{"formula": "Mn4Ru8SbAs3", "sg": "Pm-3m, #221", "xc": "BEEF-vdW", "volume per atom [Å^3/atom]": 14.2}
{"formula": "Ba2CoPtN", "sg": "P4/mmm", "xc": "PET-OMat-S (machine-learned potential)", "remark": "not the ground state", "volume per atom [Å^3/atom]": 23.3}
{"formula": "Hf5Se4", "sg": "I4/m, #87", "xc": "r²SCAN", "volume per atom [Å^3/atom]": 21.2}
{"formula": "CaPdCl4", "sg": "I4/mcm", "xc": "r²SCAN", "volume per atom [Å^3/atom]": 23.4}
{"formula": "Co4CuIn3", "sg": "P4/mmm", "xc": "r2SCAN+rVV10", "volume per atom [Å^3/atom]": 14.1}
{"formula": "TiAlS3", "sg": "Pnma, #62", "xc": "SevenNet-0 (machine-learned potential)", "volume per atom [Å^3/atom]": 17.3}
{"formula": "Sr4Hf3O10", "sg": "I4/mmm, #139", "case": "+0.5% isotropic strain within the (110) plane", "xc": "r²SCAN", "volume per atom [Å^3/atom]": 14.5}
{"formula": "TiRuPt2Si5", "sg": "P3m1, #156", "case": "uniaxial strain ∥ [0001]: -1.5%", "xc": "r²SCAN", "volume per atom [Å^3/atom]": 15.8}
{"formula": "Cs2UO2Cl4", "sg": "C2/m, #12", "case": "+2.25% isotropic strain within the (001) plane", "xc": "r²SCAN", "volume per atom [Å^3/atom]": 30.4, "measured": "unstrained Cs2UO2Cl4 (C2/m): volume = 28.39 Å³/atom (20 K, diffraction)"}
{"formula": "CuGaTeS", "sg": "Cc, #9", "case": "-1% isotropic strain within the (001) plane", "xc": "r²SCAN", "volume per atom [Å^3/atom]": 22.4}
{"formula": "Zn4InPbSi2As8", "sg": "Amm2, #38", "case": "uniaxial strain ∥ [010]: +2%", "xc": "PBEsol", "volume per atom [Å^3/atom]": 23.5}
{"formula": "HfTi2Ga4", "sg": "Immm, #71", "xc": "HSE06", "volume per atom [Å^3/atom]": 16.4}
{"formula": "Sn7Pb2Si5", "sg": "R3m", "xc": "PBEsol", "volume per atom [Å^3/atom]": 29.8}
{"formula": "Fr2AsOF5", "sg": "I4mm", "case": "at 1.5 GPa", "xc": "r²SCAN", "volume per atom [Å^3/atom]": 20.4}
{"formula": "FeCo2Pt5", "sg": "Imma, #74", "xc": "PET-OMat-S (machine-learned potential)", "volume per atom [Å^3/atom]": 14.2}
{"formula": "CaYSe2", "sg": "R-3m, #166", "xc": "PET-MAD-S 1.6 (machine-learned potential)", "volume per atom [Å^3/atom]": 24.8}
{"formula": "Kr", "sg": "Fm-3m, #225", "case": "pressurized to 4 GPa", "xc": "LDA", "volume per atom [Å^3/atom]": 29.5}
{"formula": "WNi2", "sg": "Cmcm, #63", "case": "-2% isotropic strain within the (001) plane", "xc": "r²SCAN", "volume per atom [Å^3/atom]": 11.8}
{"formula": "Mn3N2", "sg": "I4/mmm", "xc": "PBEsol", "remark": "not the ground state", "volume per atom [Å^3/atom]": 9.3}
{"formula": "Co6TiSi4", "sg": "P-6m2, #187", "case": "pressurized to 4 GPa", "xc": "PBEsol", "volume per atom [Å^3/atom]": 11.2}
{"formula": "Zr3PtGa5", "sg": "P-62m, #189", "xc": "MACE-MPA-0 (machine-learned potential)", "volume per atom [Å^3/atom]": 17.7}
{"formula": "TiSiC2", "sg": "R3m, #160", "xc": "r2SCAN-L", "volume per atom [Å^3/atom]": 11.7}
{"formula": "Y3CuSe6", "sg": "P-1, #2", "case": "uniaxial strain ∥ [001]: +3%", "xc": "PET-MAD-S 1.6 (machine-learned potential)", "volume per atom [Å^3/atom]": 25.6}
{"formula": "Au3Ag4Cu2Sn3", "sg": "P3m1, #156", "xc": "r²SCAN", "volume per atom [Å^3/atom]": 18.6}